Calculated properties

MS0 gives Ag3As8Ba4Cu4Li (I-42m) a DOS within ~0.4 eV of EF of 0.374 states/eV per atom.
r2SCAN meta-GGA gives barium gold germanide (BaAu3Ge) (C2/m) a DOS within ~0.4 eV of EF of 0.362 states/eV per atom.
PET-OMAD-S+D3(BJ) (machine-learned potential) predicts that the (100) surface of MgCdSSe (Pmn21) (10.4 Å film) has a specific surface energy of 0.64 J/m^2.
DFT (PBEsol) gives a Pt-on-Au substitution in Nb6RhAu intermetallic (Pm-3) (1 in 4) a substitution energy of -1.10 eV.
TASK predicts that a Pb-on-Sn substitution (site 3 of 3) in ordered Sn0.25Si0.75 (Pm) (1 in 6) has a DOS within ~0.4 eV of EF of 0.102 states/eV per atom.
DD-r2SCANH gives Ti substituting for Sc in Sc6TeO12 (R-3) (1 in 12) a computed largest eigenvalue gap in the neighborhood of the Fermi level of 2.637 eV, a computed occupied-unoccupied gap of 2.292 eV, a total magnetization of the cell of 1 Bohr magnetons and a largest on-site spin moment of 0.294 Bohr magnetons.
r2SCAN+rVV10 predicts that a S-on-Sb substitution (7-fold site) in barium antimonide (Ba5Sb4) (P21/c) (1 in 16) has a total magnetization of the cell of 1 Bohr magnetons.
HSE06 hybrid DFT gives FOV(100) surface (P41212) (9.2 Å film) a specific surface energy of 1.02 J/m^2.
r2SCAN meta-GGA predicts that titanium nickel antimonide (Ti5NiSb3) (P63/mcm) has an a of 8.150 Å and a lattice constant c of 5.427 Å.
r2SCAN meta-GGA predicts that the (010) surface of cadmium telluride (CdTe) (Pbca) (9.2 Å film) has an E_vac − E_CBM of 3.61 eV. In the lab, CdTe (zinc blende, F-43m) shows an electron affinity of 4.28 eV (300 K).
DFT (PBEsol) gives the (110) surface of Fe2Al intermetallic (I41/amd) (3.8 Å film) a net magnetization of 1.48 μB per atom.
r2SCAN meta-GGA gives As3Ga6P2Sb(010) surface (Cm) (6.0 Å film) a computed direct gap Eg,dir of 1.413 eV.
r2SCAN meta-GGA predicts that strontium lanthanum indium telluride (Sr2LaInTe4) (P2/m) has an a of 8.017 Å, a unit-cell parameter b of 4.723 Å and a lattice constant c of 8.311 Å.
DFT (PBEsol) predicts that a neutral vacant Ti site in titanium palladium indium antimonide (Ti2Pd2InSb) (Fdd2) (24-atom cell) (remark: doubtful) has a total magnetization of the cell of 0.198 Bohr magnetons and a largest on-site spin moment of 0.026 Bohr magnetons.
HISS predicts that the (010) surface of magnesium zinc telluride (MgZn2Te3) (Cmc21) (11.4 Å film) has an ionization potential of 6.05 eV.
DFT (PBEsol) gives Ca2RuRhO6 (C2/m) a formation enthalpy of -1.85 eV per atom.
optPBE-vdW predicts that AlAs4Ga4Sb(11-20) surface (R3m) (6.1 Å film) (remark: doubtful: it includes the strain energy of another functional's geometry) has a specific surface energy of 0.67 J/m^2.
SevenNet-0 (machine-learned potential) gives Cu4SSn2Te5 (P1) a V/N of 27.9 A^3/atom.
r2SCAN meta-GGA gives scandium iron phosphide (ScFe4P2) (P42/mnm) a computed bandgap energy of 0.00 eV.
MACE-MPA-0 (machine-learned potential) predicts that a neutral vacant Sn site (8-fold site) in Co5Ga3Sn2 intermetallic (P21/m) (40-atom cell, from the pure elements) has a formation energy E_f of 2.61 eV.
r2SCAN+SOC predicts that a neutral vacant Nb site in Nb2RuIr9 intermetallic (P4/mmm) (48-atom cell, from the pure elements) (remark: doubtful: it includes the strain energy of another functional's geometry) has a formation energy E_f of 3.80 eV.
r2SCAN meta-GGA gives the (100) surface of BaPtIn3 intermetallic (P4/nmm) (7.2 Å film) a WF of 3.67 eV.
optB88-vdW gives rock-salt SbU a DOS within ~0.4 eV of EF of 3.119 states/eV per atom, a DOS spin polarization near EF of 81.76 % and a largest on-site spin moment of 2.381 Bohr magnetons. In experiments on it, the ordered moment is 2.8 μB (for U).
HSE06 hybrid DFT gives the (101) surface of Ta3WRu2 intermetallic (P4/mmm) (12.0 Å film) a computed bandgap energy of 0.00 eV.